Q: What does r2SCAN+rVV10 give for the (11-20) face of Hg₄CdSeTe₄ (R3m, #160) (4.6 Å thick film)?
A: The calculated smallest direct gap is 1.617 eV.

Task: estimate the PBE+D4 result for a nanosheet of δ-gallium selenide (P6₃mc, #186) (1 monolayer).
Answer: calculated smallest direct gap 2.095 eV
Measurements on GaSe (P63mc) find a band gap of 3.5 eV (film, 1 layer, 77 K, scanning tunnelling spectroscopy).